1. NaCu2 in P6/mmm: PBEsol electronic density of states near the Fermi level (within about 0.2 eV) 0.284 states/eV per atom
2. Co<sub>2</sub>PtNi<sub>2</sub> in R3m, rhombohedral, +1.2% biaxial strain in the (0001) plane: PBEsol (remark: doubtful) strain energy 5.283 meV per atom
3. Sr2GaSbO6 in Fm-3m: PBE computed bandgap energy 0.77 eV [experiment: Sr2GaSbO6 (B-site ordered tetragonal double perovskite, I4/m): band gap 3.83 eV (powder, 300 K, diffuse reflectance)]
4. Na<sub>6</sub>Te<sub>2</sub>O<sub>8</sub>FCl in Fm-3m, cubic: SevenNet-l3i5 (machine-learned potential) polycrystalline longitudinal elastic wave velocity v<sub>l</sub> 4.039 km/s, polycrystalline transverse sound velocity 2.161 km/s, θ<sub>D</sub> from elastic constants 275.1 K
5. half-Heusler TiCoSb in F-43m, cubic, at 4 GPa: GW (G0W0 from PBE) computed smallest direct gap 2.062 eV
6. InOF in Fddd: r²SCAN+rVV10 lowest zone-centre optic mode frequency (negative when imaginary) -38.55 1/cm
7. TaW<sub>2</sub>Mo<sub>2</sub>C<sub>5</sub> in P-6m2, hexagonal, P-6m2 order with 13% unlike pairs: PET-MAD-S 1.6 (machine-learned potential) volume 10.7 Å3/atom
8. HfCoRuSi2 in Cmme: r2SCAN electronic density of states near the Fermi level (within about 0.2 eV) 0.553 states/eV per atom
9. ordered In<sub>0.5</sub>Ga<sub>0.5</sub>P in P3m1, trigonal, -4.5% biaxial strain in the (0001) plane: GW (G0W0 from PBE) computed smallest direct gap 1.306 eV [experiment: unstrained In0.5Ga0.5P (alloy, F-43m): band gap 1.9 eV (298 K, direct, random alloy (disordered Ga/In))]
10. ZrGe<sub>2</sub>N<sub>4</sub> in R3m, rhombohedral, -1.5% uniaxial strain along [0001]: PET-OMAD-S+D3(BJ) (machine-learned potential) strain energy 2.278 meV per atom, uniaxial tensile stress (negative in compression) -4.346 GPa
11. PtCu in P4/mmm, tetragonal, at 3 GPa: r2SCAN computed bandgap energy 0.00 eV
12. Bi<sub>2</sub>SbSe<sub>3</sub> in P3m1, trigonal, on the lattice of Bi2SbTe3: HSE06 computed bandgap energy 0.00 eV
13. Cd6SSe3Te2 in P3m1: LDA volume 28.9 Å3/atom
14. In2SbAs in P-4m2, P-4m2 order with 22% unlike pairs: r2SCAN computed bandgap energy 0.00 eV [experiment: InAs0.50Sb0.50 (alloy, zinc blende, F-43m): band gap 0.11 eV (film, 5 K, magneto-infrared transmission)]
15. WN in P6<sub>3</sub>mc, hexagonal, on the lattice of NbN: optB86b-vdW computed bandgap energy 0.00 eV
16. ZrSnS<sub>4</sub> in P2/m, monoclinic, at 1 GPa: LDA (remark: without LO-TO splitting) maximum zone-center phonon frequency (no LO-TO splitting) 339 1/cm
17. ordered Hf<sub>0.5</sub>Zr<sub>0.5</sub>PdAl in P-62m, hexagonal: PET-OMat-S (machine-learned potential) formation enthalpy -0.76 eV per atom
18. Y<sub>3</sub>Pt<sub>2</sub>Ga<sub>9</sub> in Immm, orthorhombic, -0.5% biaxial strain in the (100) plane: PBE a-axis lattice constant 4.232 Å, b lattice parameter 10.05 Å, c lattice constant 12.27 Å, density ρ 8.174 g/cm^3, average nearest-neighbor distance 2.694 Å, smallest first-neighbour distance of platinum 2.550 Å
19. AgPb<sub>4</sub>O<sub>4</sub>Cl, 2D sheet: PBE ionization potential 5.65 eV
20. NiAs-type NiBi, +1% uniaxial strain along [0001]: PBEsol (remark: without LO-TO splitting) maximum zone-center phonon frequency (no LO-TO splitting) 214 1/cm
21. ordered Hg<sub>0.2</sub>Zn<sub>0.8</sub>S<sub>0.6</sub>Se<sub>0.4</sub> in Cm, monoclinic, +1% biaxial strain in the (0001) plane: PET-MAD-S 1.6 (machine-learned potential) volume 22.3 Å3/atom
22. ordered Mg<sub>0.5</sub>Zn<sub>0.5</sub>O in P4/mmm, tetragonal, -1.5% biaxial strain in the (001) plane: PBEsol computed bandgap energy 1.66 eV [experiment: Mg0.5Zn0.5O (alloy, P63mc): band gap 4.5 eV (film)]
23. Hf3Ti2Ga3 in P63/mcm, +1.6% biaxial strain in the (0001) plane: PBEsol (remark: doubtful) electronic density of states near the Fermi level (within about 0.4 eV) 0.929 states/eV per atom, degree of spin polarisation around E<sub>F</sub> -0.74 %
24. rock-salt VC: SCAN computed bandgap energy 0.00 eV [experiment: band gap 0 eV (NaCl type, a metal, no gap)]
25. SnPtS<sub>2</sub>Se<sub>2</sub> in Imm2, orthorhombic: PBE θ<sub>D</sub> from elastic constants 226.9 K
26. SrMn2BiO6 in I4mm, spins alternating (101) planes: r2SCAN computed bandgap energy 0.00 eV
27. Ti<sub>2</sub>CSn MAX phase, -0.8% biaxial strain in the (0001) plane: PBE electronic density of states near the Fermi level (within about 0.2 eV) 0.460 states/eV per atom
28. Na<sub>3</sub>AlGeSe in Ima2, orthorhombic: PBEsol computed smallest direct gap 0.688 eV
29. CaF<sub>2</sub> in Fm-3m, cubic, -0.5% uniaxial strain along [001]: PBE0@PBE computed smallest direct gap 10.27 eV [experiment: unstrained CaF2 (Fm-3m): smallest direct gap 12.1 eV (far-UV reflectance)]
30. ordered Ge<sub>0.5</sub>Si<sub>0.5</sub>C in P-4m2, tetragonal: LDA computed smallest direct gap 1.817 eV
31. rutile TiO<sub>2</sub> in P4<sub>2</sub>/mnm, tetragonal, +2% uniaxial strain along [100]: PBEsol strain energy 1.637 meV per atom, uniaxial tensile stress (negative in compression) 2.794 GPa
32. ordered AlP<sub>0.25</sub>As<sub>0.75</sub> in P-43m, cubic: rSCAN computed smallest direct gap 1.687 eV